Computed values

MoN2Ti in Pnnm by r2SCAN => heat of formation -1.1 eV per atom
Ge4MoTi6W in C2/m by PET-OMat-S (machine-learned potential) => heat of formation -0.5 eV per atom
GeLaSeY in R3m by PBEsol => heat of formation -1.4 eV per atom
HfNiPdPt in Pmmm by r2SCAN => heat of formation -0.8 eV per atom
FeNb5 in Cmmm by MACE-MPA-0 (machine-learned potential) => heat of formation 0.0 eV per atom
Mg3Se4Zn in R-3m by PBEsol => heat of formation -1.0 eV per atom
Cl2InK in R-3m by PBEsol+D3(BJ) (remark: doubtful: it relaxed to a cell whose proportions differ from the given one's by over 8%) => heat of formation -1.3 eV per atom
AgGa2Pt2Zn2 in R-3m by HSE06 (remark: doubtful: it includes the strain energy of another functional's geometry) => heat of formation -0.5 eV per atom
Ti5Ta in P-1 by SevenNet-l3i5 (machine-learned potential) => heat of formation 0.0 eV per atom
Ge3Lu4O14Si in R-3m by MACE-MPA-0 (machine-learned potential) => heat of formation -2.9 eV per atom
PtSi2Y3Zn3 in P-62m by SCAN+rVV10 (remark: doubtful: it includes the strain energy of another functional's geometry) => heat of formation -0.9 eV per atom
TiNb3Al4 in Pm by AM05 (remark: doubtful: it includes the strain energy of another functional's geometry) => heat of formation -0.3 eV per atom
N2Ni3Si4Sr2Zn in C222 by HSE06 => heat of formation -0.6 eV per atom
Ca3GaZn2 in P4/mmm by PBEsol => heat of formation -0.3 eV per atom
Au4Ba2Cd2CuZn in C222 by r2SCAN => heat of formation -0.5 eV per atom
AgHg2InSe2S2 in Fmm2 by BEEF-vdW => heat of formation -0.3 eV per atom
PtTa2W in P4/mmm by LDA => heat of formation -0.3 eV per atom
Ta4Ti3 in P6/mmm by RPA@r²SCAN => heat of formation 0.2 eV per atom
As2Ga4SeSn in I-42m by PET-MAD-S 1.6 (machine-learned potential) => heat of formation -0.3 eV per atom
Mg6Ag2Pd in P-3m1 by LDA (remark: doubtful: it includes the strain energy of another functional's geometry) => heat of formation -0.3 eV per atom
Pd3Ta in P63/mmc by PBEsol => heat of formation -0.5 eV per atom [experiment: Pd3Ta (I4/mmm): formation enthalpy = -144.4 kJ/mol (direct synthesis calorimetry at 1473 K)]
SiTaZr in I4/mmm by HSE06 (remark: doubtful: it includes the strain energy of another functional's geometry) => heat of formation -0.8 eV per atom
As2BaIr in R-3m by SevenNet-0 (machine-learned potential) (remark: doubtful: it relaxed to a cell whose proportions differ from the given one's by over 8%) => heat of formation -0.7 eV per atom
elpasolite Cl6Cs2KSc by LDA (remark: doubtful: it includes the strain energy of another functional's geometry) => heat of formation -2.3 eV per atom